| formula | symmetry | case | method | remark | result | expt. |
|---|---|---|---|---|---|---|
| Na3Sr3Sb2Bi | - | thin (10-10)-oriented layer, approximately 14 Å thick, indexed in the unit cell of the ordered structure | DFT-PBEsol | - | a-axis length 4.853 Å; b lattice parameter 8.209 Å; mean NN distance 3.173 Å; thickness between the outermost atoms 12.74 Å | - |
| Ti3Te | Pm-3n, #223 | - | DFT-r2SCAN | - | a-axis length 5.181 Å | - |
| AtCl3 | Cmc21 | Br substituting for Cl (site 3 of 3), 1 in 24 | r²SCAN+D3(BJ) | - | a-axis length 6.641 Å; b lattice parameter 9.905 Å; unit cell dimension c 7.660 Å; average distance from the impurity site to its closest neighbour 2.616 Å; per-atom volume change ΔV/V_0 0.400 % | - |
| Ag2Pd4La | I4/mmm, #139 | Cu at the Ag position (Cu_Ag), substitution level 1/8 | DFT-r2SCAN | - | a-axis length 6.828 Å; unit cell dimension c 5.412 Å; ⟨d⟩ from the doped site to its 10 NNs 2.738 Å; per-atom volume change ΔV/V_0 -1.157 % | - |
| GaZn3Au4Sr2 | C222, #21 | Co at the Zn position (Co_Zn) (4-fold site), substitution level 1/9 | DFT-PBEsol | - | a-axis length 6.361 Å; b lattice parameter 6.395 Å; unit cell dimension c 10.13 Å; ⟨d⟩ from the doped site to its 4 NNs 2.567 Å; per-atom volume change ΔV/V_0 -1.015 % | - |
| Sc8As3Se4 | C2/m, #12 | - | DFT-r2SCAN | - | a-axis length 10.82 Å; b lattice parameter 10.83 Å; unit cell dimension c 7.644 Å; angle between the a and c axes of the conventional cell 134.8 degrees | - |
| NbHf4TiC6 | P3m1, #156 | O at the C position (O_C) (site 1 of 6), substitution level 1/24 | DFT-r2SCAN | - | a-axis length 3.228 Å; unit cell dimension c 15.78 Å; ⟨d⟩ from the doped site to its 6 NNs 2.352 Å; per-atom volume change ΔV/V_0 -0.218 % | - |
| LuCuC | P42/mmc | - | DFT-r2SCAN | - | a-axis length 3.703 Å; unit cell dimension c 6.461 Å; theoretical density 9.390 g/cm3; mean NN distance 2.053 Å; mean nearest-neighbour (NN) distance of lutetium for a coordination number of 4 2.457 Å | - |
| BiIn2S | Fddd, #70 | - | DFT-r2SCAN | - | a-axis length 8.509 Å; b lattice parameter 8.535 Å; unit cell dimension c 11.74 Å; theoretical density 7.330 g/cm3; mean NN distance 2.786 Å; mean nearest-neighbour (NN) distance of sulfur for a coordination number of 6 2.917 Å | - |
| Ca2Rh4InSb3 | C222 | Pb substituting for Sb (4-fold site), 1 in 9 | DFT-r2SCAN | - | a-axis length 6.166 Å; b lattice parameter 6.166 Å; unit cell dimension c 11.12 Å; ⟨d⟩ from the doped site to its 4 NNs 2.758 Å; per-atom volume change ΔV/V_0 0.591 % | - |
| orthorhombic MgGeN2 | Pna21 | - | DFT-HSE06 | - | a-axis length 5.488 Å; b lattice parameter 6.592 Å; unit cell dimension c 5.160 Å; theoretical density 4.446 g/cm3; mean NN distance 1.906 Å; mean nearest-neighbour (NN) distance of germanium for a coordination number of 4 1.858 Å | a = 5.494, b = 6.611, c = 5.166 Å (wurtzite-derived orthorhombic, powder, on the paper's own axes), density = 4.41 g/cm³ (X-ray density, X-ray powder diffraction) |
| Ba7Sr4Ca | - | (10-10) film, about 12 Å thick (on the ordered crystal's own axes) | DFT-PBEsol | - | a-axis length 6.747 Å; b lattice parameter 16.53 Å; mean NN distance 4.029 Å; thickness between the outermost atoms 9.522 Å | - |
| RuPtNi3Al5 | P4mm | Zn substituting for Al (site 2 of 5), 1 in 20 | DFT-r2SCAN | - | a-axis length 2.973 Å; unit cell dimension c 14.26 Å; ⟨d⟩ from the doped site to its 14 NNs 2.689 Å; per-atom volume change ΔV/V_0 -0.049 % | - |
| SrAl2As2 | R-3m | - | DFT-r2SCAN | - | a-axis length 4.046 Å; unit cell dimension c 26.23 Å | - |
| AlNi2Nb | P63/mmc, #194 | - | DFT-r2SCAN | - | a-axis length 4.018 Å; unit cell dimension c 7.670 Å | - |
| Sn8Si7C | P1, #1 | Bi at the Si position (Bi_Si) (site 7 of 7), substitution level 1/14 | DFT-r2SCAN | - | a-axis length 4.201 Å; b lattice parameter 9.374 Å; unit cell dimension c 11.09 Å; ⟨d⟩ from the doped site to its 4 NNs 2.848 Å; per-atom volume change ΔV/V_0 2.481 % | - |
| SrLaRh2N2 | P-4m2 | - | DFT-r2SCAN | - | a-axis length 3.796 Å; unit cell dimension c 7.612 Å | - |
| Pt2Ge | P31m, #157 | Ir at the Ge position (Ir_Ge) (site 1 of 2), substitution level 1/9 | DFT-PBEsol | - | a-axis length 6.935 Å; unit cell dimension c 3.305 Å; ⟨d⟩ from the doped site to its 9 NNs 2.651 Å; per-atom volume change ΔV/V_0 0.541 % | - |
| PtSnS2Te2 | P3m1, #156 | Ga at the Sn position (Ga_Sn), x_Ga = 11.1% | r²SCAN+D3(BJ) | - | a-axis length 3.819 Å; unit cell dimension c 11.90 Å; ⟨d⟩ from the doped site to its 6 NNs 2.551 Å; per-atom volume change ΔV/V_0 -0.910 % | - |
| YPt2Pd | P4/mmm | - | DFT-r2SCAN | - | a-axis length 4.064 Å; unit cell dimension c 4.163 Å | - |
| CuBaAs | P63/mmc, #194 | - | DFT-r2SCAN | - | a-axis length 4.337 Å; unit cell dimension c 9.248 Å | a = 4.372 Å (X-ray diffraction) |
| Pd2MnTe4 | I41/amd | - | DFT-PBEsol | - | a-axis length 7.832 Å; unit cell dimension c 11.06 Å | - |
| PdGa | P213 | Sn substituting for Ga, 1 in 16 | DFT-r2SCAN | - | a-axis length 4.930 Å; ⟨d⟩ from the doped site to its 13 NNs 2.884 Å; per-atom volume change ΔV/V_0 1.606 % | - |
| pyrite platinum dinitride | - | Ta at the Pt position (Ta_Pt), substitution level 1/8 | DFT-r2SCAN | - | a-axis length 4.863 Å; ⟨d⟩ from the doped site to its 6 NNs 2.140 Å; per-atom volume change ΔV/V_0 2.171 % | - |
| SnSb2Te4 | R-3m | Ga substituting for Sn, 14.3% Ga | r²SCAN+rVV10 | - | a-axis length 4.320 Å; unit cell dimension c 41.83 Å; ⟨d⟩ from the doped site to its 6 NNs 3.056 Å; per-atom volume change ΔV/V_0 -1.258 % | - |
| petedunnite (CaZnSi2O6) | C2/c | In substituting for Si, 1 in 8 | DFT-HSE06 | - | a-axis length 10.19 Å; b lattice parameter 9.058 Å; unit cell dimension c 5.328 Å; ⟨d⟩ from the doped site to its 4 NNs 2.065 Å; per-atom volume change ΔV/V_0 4.688 % | - |
| alpha-Ga4GeO8 | - | S at the O position (S_O) (next to 1 Ga and 2 Ge), substitution level 1/24 | DFT-HSE06 | - | a-axis length 12.17 Å; b lattice parameter 3.024 Å; unit cell dimension c 9.538 Å; ⟨d⟩ from the doped site to its 3 NNs 2.282 Å; per-atom volume change ΔV/V_0 1.530 % | - |
| Al3InAsSb3 | Pm, #6 | Si at the Sb position (Si_Sb) (next to 2 Al and 2 In), substitution level 1/12 | DFT-r2SCAN | - | a-axis length 7.450 Å; b lattice parameter 4.302 Å; unit cell dimension c 7.552 Å; ⟨d⟩ from the doped site to its 4 NNs 2.502 Å; per-atom volume change ΔV/V_0 -1.647 % | - |
| Ga4BAs5 | I-4 | Se substituting for As (next to 4 Ga), 1 in 15 | DFT-r2SCAN | - | a-axis length 8.700 Å; unit cell dimension c 5.537 Å; ⟨d⟩ from the doped site to its 4 NNs 2.531 Å; per-atom volume change ΔV/V_0 1.555 % | - |
| chalcopyrite copper gallium ditelluride | I-42d, #122 | P at the Cu position (P_Cu), substitution level 1/8 | DFT-r2SCAN | - | a-axis length 6.073 Å; unit cell dimension c 12.03 Å; ⟨d⟩ from the doped site to its 4 NNs 2.603 Å; per-atom volume change ΔV/V_0 1.502 % | - |
| Fe4Mn3 | R3m, #160 | Cr at the Fe position (Cr_Fe) (site 3 of 4), x_Cr = 25% | DFT-r2SCAN | not the ground state; doubtful: the cells may be in different spin or electronic states, so their differences needn't come from the stated change | a-axis length 2.676 Å; unit cell dimension c 44.01 Å; ⟨d⟩ from the doped site to its 12 NNs 2.641 Å; per-atom volume change ΔV/V_0 1.618 % | - |
| Na4AgCuP2 | C2/m | - | DFT-r2SCAN | - | a-axis length 7.037 Å; b lattice parameter 8.611 Å; unit cell dimension c 5.367 Å | - |